Task: estimate the r2SCAN result for HfNbN2 [#2].
Answer: atomic volume 11.2 Å³/atom

Q: What does PBE give for ordered Hf0.25Ti0.75O2 [#71] (+1% uniaxial strain along [010])?
A: The length of lattice vector a is 6.639 Å, the unit cell dimension b is 6.743 Å, the lattice parameter c is 12.12 Å, the density is 5.513 g cm⁻³, the ⟨d_NN⟩ is 1.970 Å and the shortest Hf–neighbor distance in the first coordination shell is 2.071 Å.

Q: What does LDA give for ordered In0.75Ga0.25Sb0.25P0.75 [#160] (-1% biaxial strain in the (0001) plane)?
A: The length of lattice vector a is 8.216 Å, the lattice parameter c is 10.30 Å, the density is 5.200 g cm⁻³, the ⟨d_NN⟩ is 2.461 Å, the shortest Sb–neighbor distance in the first coordination shell is 2.573 Å and the maximum distance from Sb to its first-shell neighbors is 2.694 Å.

Q: What does Stillinger-Weber (force field) give for Zn2SSe [P-4m2] (+3% biaxial strain in the (100) plane, other dimensions held)?
A: The elastic strain energy is 22.23 meV atom⁻¹ and the mean in-plane stress σ_∥ (positive = tensile) is 5.271 GPa.

Task: estimate the PET-OMat-S (machine-learned potential) result for In2GaAs3 [#119] (+2.4% biaxial strain in the (001) plane).
Answer: lowest ω_opt(Γ) (< 0 if imaginary) 51.86 cm⁻¹

Q: What does PBE give for Ni6GaBi [#25]?
A: The density of states within about 0.2 eV of the Fermi energy is 0.798 states/eV per atom.

Task: estimate the PBEsol result for NaLaZr2O6 [Imm2] (-1% uniaxial strain along [010]).
Answer: lowest ω_opt(Γ) (< 0 if imaginary) -56.81 cm⁻¹, one-third of the trace of the high-frequency dielectric tensor 4.844 and polarization-averaged long-wavelength refractive index 2.201

Q: What does GFN1-xTB (tight binding) give for AlIn5N6 [#8]?
A: The lowest ω_opt(Γ) (< 0 if imaginary) is 68.12 cm⁻¹.

Q: What does BLYP+D3 give for caesium copper trichloride [#20] (+0.5% biaxial strain in the (001) plane)?
A: The atomic volume is 29.2 Å³/atom.
As measured, unstrained CsCuCl3 (P6122) has a volume of 26.94 Å³/atom (diffraction).

Q: What does PBEsol give for In2Ga2AlAs5 [R3m] (-0.5% uniaxial strain along [11-20])?
A: The atomic volume is 24.9 Å³/atom.

Task: estimate the GW (G0W0 from LDA) result for trigonal Se [P3221].
Answer: theoretical bandgap energy 1.63 eV
Measurements on it find a band gap of 1.74 eV.

Q: What does PBEsol give for InBAsP [#31] (-1.6% biaxial strain in the (001) plane)?
A: The length of lattice vector a is 3.632 Å, the unit cell dimension b is 7.476 Å, the lattice parameter c is 5.395 Å, the density is 5.249 g cm⁻³, the ⟨d_NN⟩ is 2.117 Å and the shortest In–neighbor distance in the first coordination shell is 2.479 Å.

Task: estimate the PBE result for VWN2 [#38] (-1.5% uniaxial strain along [001]).
Answer: density of states within about 0.2 eV of the Fermi energy 0.474 states/eV per atom

Task: estimate the PBE result for Hf3Si3N8 [R3] (+2.25% uniaxial strain along [0001]).
Answer: average Poisson strain -0.656 %

Task: estimate the SevenNet-l3i5 (machine-learned potential) result for GeSb2O6 [R3] (remark: without LO-TO splitting).
Answer: top zone-centre optical mode 677 cm⁻¹

Q: What does SevenNet-l3i5 (machine-learned potential) give for BaPbSn2O6 [#123] (-3% uniaxial strain along [110])?
A: The atomic volume is 14.2 Å³/atom.